triclinic Si2AsP3O14 [No. 1] was studied in PBE (remark: doubtful: it includes the strain energy of another functional's geometry), where its energy of mixing ΔE_mix (reference states: SiP2O7 and SiAs2O7, both in space group P21/c) equals 7.511 meV/atom.
Within PBEsol, the (111) surface of CaF2-type NiSi2 (thickness t = 12.4 Å) is found to have an E_surf of 1.2 J/m².
Within PBEsol, a neutral Sn vacancy in SnSi3C4 [P3m1] (32-atom cell, from the pure elements) is found to have an energy of formation of 4.4 eV.
Ba3GeO5 [I4/mcm] was studied in vdW-DF (remark: doubtful: it includes the strain energy of another functional's geometry), where its heat of formation equals -2.7 eV atom⁻¹.
Within vdW-DF-cx, a neutral vacancy on the O sublattice (next to 1 Ga and 2 Ge) in monoclinic Ga2Al2GeO8 [No. 12] (relative to the pure elements, supercell of 26 atoms) (remark: doubtful: it includes the strain energy of another functional's geometry) is found to have an energy of formation of 4.4 eV.
The (110) surface of C [Fd-3m] (18.9 Å film, hydrogen-capped) was studied in PBEsol, where its E_vac − E_VBM equals 2.9 eV.
Within r2SCAN, a (11-20) film of CrNbC2 (thickness t ≈ 7 Å (ordered-cell indices)) (remark: doubtful) is found to have a DOS near EF (about ±0.2 eV) of 0.742 states/eV per atom.
Measurements on CuInSe2 (I-42d) find an electron affinity of 4.58 eV. Within r2SCAN, the (11-20) surface of CuInSe2 [R3m] (8.2 Å film) is found to have an EA of 4.4 eV.
orthorhombic Fe2Co2PtNi [No. 38] was studied in MACE-MPA-0 (machine-learned potential), where its polycrystalline shear modulus in the Voigt-Reuss-Hill approximation equals 80.93 GPa, its Hill-averaged Young's modulus equals 211.8 GPa, its Poisson's ratio (Hill) equals 0.308, its isotropic aggregate VP equals 5.181 km s⁻¹, its transverse sound velocity vt of the polycrystalline aggregate equals 2.727 km s⁻¹ and its θD from the mean sound velocity equals 393.4 K.
In the lab, KCl (Fm-3m) shows a surface energy of 0.11 J/m² (298 K). The (110) surface of B2 KCl [Pm-3m] (8.1 Å film) was studied in PBE, where its E_surf equals 0.2 J/m².
SrPbZrNbO6 [P2/m] was studied in PBE, where its DOS near EF (about ±0.4 eV) equals 0.281 states/eV per atom.
Within PBE, the (100) surface of orthorhombic Pb3Se2Te [No. 71] (thickness t = 6.7 Å) (remark: doubtful) is found to have a workfunction of 4.4 eV.
Within PET-MAD-S 1.6 (machine-learned potential), the (11-20) surface of Al4P2S3 [P-6m2] (7.5 Å film) is found to have an E_surf of 1.0 J/m².
Within Stillinger-Weber (force field), Zn4Te3Se [P-43m] is found to have an isotropic aggregate VP of 4.207 km s⁻¹, a transverse sound velocity vt of the polycrystalline aggregate of 2.149 km s⁻¹ and a θD from the mean sound velocity of 239.3 K.
Within revTPSS, Li4Cd2SiGeO8 [C2] (remark: doubtful) is found to have a directionally averaged hole effective mass (harmonic mean) of 3.175 m0.
In experiments on Si (Fd-3m), the shear modulus is 66.6 GPa (isotropic aggregate from single-crystal elastic constants), the Young's modulus is 165 GPa, the C11 is 166 GPa (single crystal, 300 K), the C12 is 65.23 GPa (single crystal, 298 K), the C44 is 79.6 GPa (diamond, single crystal, pure) and the Poisson's ratio is 0.23 (substrate). Si was studied in GFN1-xTB (tight binding), where its polycrystalline shear modulus in the Voigt-Reuss-Hill approximation equals 47.08 GPa, its Hill-averaged Young's modulus equals 119.0 GPa, its C11 equals 129.4 GPa, its C12 equals 61.35 GPa, its C44 equals 58.52 GPa and its Poisson's ratio (Hill) equals 0.264.
Within PBE, monoclinic GaAl5P5As [No. 8] is found to have a bulk modulus B of 79 GPa.
A sheet of Al3In3Se4S2 was studied in HSE06@PBE (remark: doubtful), where its E_vac − E_VBM equals 6.5 eV.
Within PBEsol, the (11-20) surface of trigonal TaSiC2 [No. 156] (thickness t = 6.4 Å) is found to have a mean distance to the closest neighbouring atom of 1.897 angstrom, a film thickness (nucleus to nucleus) of 5.205 angstrom and a minimum atomic pair distance r_min of 1.791 angstrom.
Experiment gives WSSe (P3m1) an optical gap of 1.9 eV (film, 1 layer, 0 K, photoluminescence). Within PBE+D3(BJ), 2H-WSSe [P63mc] is found to have a computed largest Eg near the Fermi energy of 0.818 eV and a computed energy of the lowest unoccupied state relative to the highest occupied state of 0.818 eV.
Within HSE06+D3(BJ), triclinic Al3P2As [No. 1] is found to have a computed largest Eg near the Fermi energy of 2.134 eV and a computed energy of the lowest unoccupied state relative to the highest occupied state of 2.134 eV.
Within HSE06@PBE, the (100) surface of rutile-type ZrO2 [No. 136] (thickness t = 7.4 Å) is found to have an E_vac − E_VBM of 8.7 eV.
Within LDA, SnSi5 [I-4m2] (remark: doubtful: the gap is so narrow that the bands may be inverted) is found to have an electron effective mass m* of 0.28 m0.
trigonal Co3AlFe2 [No. 164] was studied in EAM (force field), where its bulk modulus B equals 163 GPa.
Within PBEsol, the (100) surface of tetragonal HfNi2Si2 [No. 139] (thickness t = 3.7 Å) is found to have a workfunction of 4.5 eV.
Measurements on LiOsO3 (R-3c) find a = 5.064, c = 13.211 Å (300 K, neutron powder diffraction). Within PBE, rhombohedral LiOsO3 [No. 167] is found to have an a of 5.144 angstrom and a unit-cell parameter c of 13.25 angstrom.
A sheet of hexagonal InS [No. 194] (1-layer) was studied in LDA, where its directionally averaged hole effective mass (harmonic mean) equals 2.616 m0.
Within PBE, the (11-20) surface of rhombohedral AuGaPAs [No. 160] (thickness t = 3.9 Å) is found to have an E_surf of 0.4 J/m².
Within PBE+D4, As on the Te site (5-fold site) in orthorhombic LaOBiTe2 [No. 67] (1 out of 12) (remark: doubtful: the moment doesn't fit the electron count, so bands are partly filled on this k-mesh) is found to have a net spin magnetization integrated over the cell of 0.767 μ_B and a maximum atom-resolved spin moment of 0.192 μ_B.
Within PBEsol, the (001) surface of Sc2AlN3 [Immm] (18.3 Å film) is found to have a mean distance to the closest neighbouring atom of 2.095 angstrom, a film thickness (nucleus to nucleus) of 16.57 angstrom and a minimum atomic pair distance r_min of 1.966 angstrom.
Cl on the Se site (site 1 of 2) in trigonal SnSSe [No. 156] (1 out of 8) was studied in PET-OMAD-S+D3(BJ) (machine-learned potential), where its substitution energy equals -1.2 eV.
Within PET-MAD-S 1.6 (machine-learned potential), neutral antisite Ge on the Se sublattice (next to 3 Sb) in rhombohedral GeSb2Se4 [No. 160] (relative to the pure elements, supercell of 28 atoms) (remark: doubtful: it includes the strain energy of another functional's geometry) is found to have an energy of formation of 1.1 eV.